First-principles data

When a neutral Ru vacancy in RuO2 [P42/mnm] (under +1% of biaxial strain in the (001) plane, 24-atom cell) is calculated with DFT-PBEsol, the near-Fermi-level density of states (DOS, window half-width ≈ 0.4 eV) is 0.541 states/eV per atom.
We ran DFT-PBE on a ferroelectric LiNbO₃(112̄0) slab (film thickness 7.8 Å) and found that its electron affinity (EA) is 4.1 eV. In experiments on LiNbO3 (R3c), the electron affinity is 1.5 eV.
When antiperovskite Mn₃GaC [Pm3̄m, #221] is calculated with AM05, the maximum spin magnetic moment on a single atom is 1.417 μ_B. Experiment gives Mn3GaC (Pm-3m) an ordered moment of 1.8 μB (for Mn, neutron diffraction).
We ran HSE06@PBE on an ordered Ge₀.₂₅Si₀.₇₅(112̄0) slab [R3m, #160] (slab thickness 11.6 Å, H-passivated) and found that its computed electronic band gap is 1.6 eV.
We ran DFT-PBE on the point defect V_{Ge}⁰ (next to 4 Ge) in ordered Ge₀.₄Si₀.₆ [Cm, #8] (30-atom cell, Si-rich growth conditions) (remark: doubtful: it includes the strain energy of another functional's geometry) and found that its defect formation enthalpy ΔH_f is 2.4 eV.
When the point defect Zr_{Hf} (site 2 of 3) in HfTaCN [P1, #1] (site fraction 1/6) is calculated with r2SCAN+SOC (remark: doubtful: it includes the strain energy of another functional's geometry), the ΔE_sub is 0.0 eV.
When Ga₂AsBi [R3m, #160] is calculated with revPBE, the computed electronic band gap is 0.0 eV.
When a Ga₂Al₃NP₄(010) slab [Cm, #8] (film thickness 7.4 Å) is calculated with SevenNet-0 (machine-learned potential), the E_surf is 0.7 J/m2.
We ran PBE+U+D3(BJ) on the point defect Cu_{Zn} (site 1 of 5) in CdZn₅O₆ [P3m1, #156] (site fraction 1/15) and found that its total magnetic moment per cell is 1.001 μ_B and its maximum spin magnetic moment on a single atom is 0.759 μ_B.
When a freestanding sheet of ordered Hf₀.₅Ti₀.₅NCl [Pmm2, #25] (thickness of 2 layers) is calculated with PBE+D3(BJ), the cleaving energy is 0.3 J/m2.
We ran DFT-PBEsol on a slab model of the (112̄0) surface of Hf (~10 Å thick, outermost Hf replaced by Sc) and found that its work function Φ is 3.1 eV.
When a CoAl₂(001) slab [I4/mmm, #139] (film thickness 16.6 Å) is calculated with PET-OMat-S (machine-learned potential), the E_surf is 1.3 J/m2.
When a NiAs-type AuSn(101̄0) slab (film thickness 3.8 Å) is calculated with PBE+D3(BJ), the near-Fermi-level density of states (DOS, window half-width ≈ 0.2 eV) is 0.655 states/eV per atom.
When the point defect V_{C}⁰ in Nb₂GaC MAX phase [P6₃/mmc, #194] (calculated in a cell of 32 atoms) is calculated with DFT-PBEsol, the near-Fermi-level density of states (DOS, window half-width ≈ 0.4 eV) is 0.471 states/eV per atom.
We ran HSE06@PBE on a freestanding sheet of PbGe₃SSe₂Te (remark: doubtful) and found that its E_vac − E_VBM is 4.6 eV.
We ran MACE-MPA-0 (machine-learned potential) on YMn₆Sn₂Si₂Ge₂ [P6/mmm, #191] and found that its bulk modulus K is 116 GPa.
We ran DFT-PBEsol on a slab model of the (110) surface of GeNiSi (approximately 8 Å thick) and found that its work function Φ is 4.7 eV.
When a PtNiZn₂(110) slab [Pmmm, #47] (film thickness 8.6 Å) is calculated with vdW-DF-cx, the work function Φ is 4.6 eV.
When a freestanding sheet of BiSbSe₂Te [R3m, #160] (1L nanosheet) is calculated with DFT (LDA) (remark: doubtful), the E_vac − E_VBM is 5.9 eV.
We ran PW91 on an Au(111) slab [Fm3̄m, #225] (film thickness 9.4 Å) (remark: doubtful: it includes the strain energy of another functional's geometry) and found that its E_surf is 0.7 J/m2. Measurements on Au (fcc, Fm-3m) find a mean surface energy of 1.4 J/m² (solid surface tension).
When ordered Hf₀.₅Zr₀.₅O₂ [P2₁/m, #11] is calculated with DFT-PBEsol, the a-axis lattice constant is 5.153 angstrom, the unit-cell edge length b is 3.570 angstrom and the c lattice constant is 7.137 angstrom.
We ran DFT-PBE on the (100) surface of CuBiOTe [P4/nmm] (4.1 Å film) and found that its E_surf is 0.2 J/m2.
When an ordered In₀.₆Ga₀.₂Al₀.₂P(010) slab [Imm2, #44] (film thickness 6.0 Å) is calculated with rev-vdW-DF2, the electron affinity (EA) is 5.1 eV.
We ran revTPSS on the point defect As_{Al}⁰ in ordered Ga₀.₅Al₀.₅P₀.₅As₀.₅ [R3m, #160] (28-atom supercell, referenced to the pure elements) (remark: doubtful: it includes the strain energy of another functional's geometry) and found that its defect formation enthalpy ΔH_f is 2.7 eV.
We ran SCAN on a Cd₂Sn₃O₈(100) slab [C2/m, #12] (film thickness 10.6 Å) and found that its electron affinity (EA) is 4.4 eV.
We ran DFT-r2SCAN on the point defect Al_{Nb}⁰ in ordered AlTa₀.₅Nb₀.₅O₄ [Pnc2, #30] (calculated in a cell of 48 atoms) and found that its computed largest gap near E_F is 2.839 eV and its computed energy gap between occupied and unoccupied states is 0.177 eV.
We ran DFT-PBEsol on IrPd₂NiGe₂ [P4̄m2, #115] and found that its near-Fermi-level density of states (DOS, window half-width ≈ 0.2 eV) is 0.388 states/eV per atom.
When a D019 Ti₃Sn(0001) slab (film thickness 7.1 Å) is calculated with DFT-PBE, the mean distance to the closest neighbouring atom is 2.869 angstrom, the film thickness (nucleus to nucleus) is 5.277 angstrom and the closest atom–atom distance is 2.847 angstrom.
We ran DFT-PBEsol on Al6As2PSb3 [P31m] and found that its a-axis lattice constant is 7.191 angstrom and its c lattice constant is 6.842 angstrom.
When a slab model of the (100) surface of CoPd (parent-cubic {110} orientation, thickness of about 8 Å, with replacement of the outermost palladium by iridium) is calculated with DFT (LDA), the near-Fermi-level density of states (DOS, window half-width ≈ 0.2 eV) is 1.354 states/eV per atom, the spin polarisation of the electronic states near the Fermi level is -45.30 % and the maximum spin magnetic moment on a single atom is 1.908 μ_B.
When the (11-20) surface of CaMgSi [P-6m2] (11.4 Å film) is calculated with DFT-PBEsol, the near-Fermi-level density of states (DOS, window half-width ≈ 0.2 eV) is 0.565 states/eV per atom.
We ran r2SCAN+rVV10 on the (10-10) surface of wurtzite CdTe [P63mc] (12.1 Å film) (remark: doubtful: it includes the strain energy of another functional's geometry) and found that its E_surf is 0.3 J/m2.